Crystal & Symmetry & Case & observed & Functional & Remark & Result \\
\hline
NbSn2SSe5 & P3m1 & at 6 GPa & - & rev-vdW-DF2 & - & average volume per atom 21.5 Å³/atom \\
K2RuI6 & Fm-3m & - & - & MS2 & - & magnetic moment 0.22 μB per atom \\
NaFe2Sb2 & I4/mmm & +1.6% uniaxial strain along [100], other dimensions held & - & PET-OMat-S (machine-learned potential) & - & energy relative to the unstrained structure 0.655 meV atom⁻¹; uniaxial tensile stress (negative in compression) 0.610 GPa \\
Ir1 O12 Y6 & R-3 & +4.5% [0001] uniaxial strain, lateral dimensions fixed & - & DFT-HSE06 & - & magnetic moment 0.16 μB per atom \\
C18H12 & C2/c & - & volume = 9.49 Å³/atom (125 K, diffraction) & r²SCAN+D3(BJ) & - & average volume per atom 9.2 Å³/atom \\
Sn2 Te3 & P1 & biaxial ε$_∥$ = +0.5%, (001) plane & - & DFT-HSE06 & - & average volume per atom 33.9 Å³/atom \\
Cd5 S4 Te2 Zn1 & P3m1 & - & - & PET-MAD-S 1.6+D3(BJ) (machine-learned potential) & without LO-TO splitting & top zone-centre optical mode 323 cm^-1 \\
Ag2MoO4 & Fd-3m & - & optical gap = 3.38 eV (the highest of five samples, the lowest being 3.30 eV, at an unstated temperature, by diffuse reflectance, on a powder) & PBE0 & - & theoretical bandgap 4.37 eV \\
C1 Hf3 Si1 & Cmcm & - & - & DFT-r2SCAN & - & DOS near E$_F$ (about ±0.2 eV) 0.471 states/eV per atom \\
ZnV2O4 & I41/amd & +1% biaxial strain in the (100) plane & - & DFT-PBEsol & - & theoretical bandgap 0.00 eV \\
KTlZn2P2 & P-3m1 & on the lattice of RbTlZn2P2 & - & DFT-PBEsol & - & average nearest-neighbor distance 2.696 Å; average nearest-neighbor distance at the 18-coordinate K site 3.682 Å \\
Al & - & at 5 gigapascals & Al (Fm-3m) at ambient pressure: volume = 16.60 Å³/atom (diffraction) & DFT-PBEsol & - & average volume per atom 15.3 Å³/atom \\
SrInAlF6 & P312 & - & - & DFT-r2SCAN & - & conduction-band effective mass 0.93 m_e \\
Co1 Ta1 Ti2 & Ama2 & - & - & DFT-r2SCAN & - & ΔH$_f$ -0.07 eV/atom \\
Rb1 Se2 Yb1 & P6$_3$/mmc & at the lattice parameters of KYbSe$_2$ & - & DFT-PBEsol & - & elastic tensor component C$_{33}$ 88.40 GPa; elastic tensor component C$_{44}$ 34.66 GPa; ν (Hill average) 0.266; polycrystalline longitudinal sound velocity 3.765 km/s; transverse wave speed c$_T$ in a polycrystalline solid 2.126 km/s; Θ$_D$ (elastic) 234.0 K \\
ordered Sn$_{0.5}$Ge$_{3.5}$C & I-4m2 & under uniaxial strain of -0.75% in the [100] direction & - & DFT-PBEsol & - & average volume per atom 18.9 Å³/atom \\
Bi1 Lu1 O3 & R3c & - & - & MACE-MPA-0 (machine-learned potential) & - & ΔH$_f$ -2.60 eV/atom \\
Sn2Pt2S6TeSe & P1 & - & - & r²SCAN+D3(BJ) & - & theoretical bandgap 0.51 eV \\
Cr1 Ir4 V3 Zr8 & Pm-3m & - & - & DFT-r2SCAN & - & average volume per atom 17.9 Å³/atom \\
ordered Hg$_{0.25}$Zn$_{0.75}$S & P3m1 & biaxial ε$_∥$ = +2%, (0001) plane & - & DFT-PBEsol & - & theoretical minimum direct band gap 0.844 eV \\
BeMn3Te4 & P-4m2 & +1.5% uniaxial strain along [110] & - & DFT-PBEsol & - & orientationally averaged effective hole mass (harmonic average) 0.776 m_e; largest atomic spin magnetic moment 4.092 μ_B; energy relative to the unstrained structure 0.473 meV atom⁻¹; uniaxial tensile stress (negative in compression) 0.389 GPa \\
ordered Zr$_{0.5}$Ti$_{2.5}$S$_4$ & Cmmm & +3% [001] uniaxial strain, lateral dimensions fixed & - & DFT-PBEsol & - & DOS near E$_F$ (about ±0.4 eV) 0.712 states/eV per atom; uniaxial tensile stress (negative in compression) 6.024 GPa \\
Cu2 Sn2 Te3 & P2$_1$/c & at 1 gigapascals & - & PET-OMAD-S (machine-learned potential) & - & average volume per atom 23.5 Å³/atom \\
Ba7Y3O2 & Cmmm & - & - & HSEsol & - & DOS near E$_F$ (about ±0.4 eV) 1.207 states/eV per atom \\